compound, symmetry, system, theory, result, lab value
raspite (WPbO₄), -, -, HSE, computed bandgap 3.9 eV, "optical gap 3.75 eV (6 K, exciton band from reflectance with Kramers-Kronig analysis)"
VLiO₃, R3c, -, "r2SCAN, of the electrons alone, at long wavelengths", Δn 0.289; refr. index 2.333, -
ordered BiBr₂.₅Cl₀.₅, Pm, (001) surface, r2SCAN+rVV10, surface energy γ 0.1 J/m², -
Al₂PbO₄, P2₁, -, r²SCAN, total magnetic moment per atom 0.0 μ_B/atom, -
NOF, P2₁2₁2₁, -, r2SCAN+rVV10, modulus of rigidity 7 GPa; modulus of elasticity in tension 16 GPa, -
Ca2HBr2F, P-4m2, -, r2SCAN+rVV10, computed bandgap 4.7 eV, -
Tl₂GeTe₃, Pnma, -, HSEsol, formation energy per atom -0.2 eV per atom, -
NbS₄, P4/mcc, -, r²SCAN, lowest principal plasma energy 2.26 eV; ratio of the second-largest to the largest principal plasma energy 0.52; solar absorptance α_s (flat surface) 63 %; luminous transmittance in daylight (10 nm film) 48 %; LSPR quality factor −ε′/ε″ (λ = 633 nm) 0.00; optical reflectance for 633 nm light 34 %, -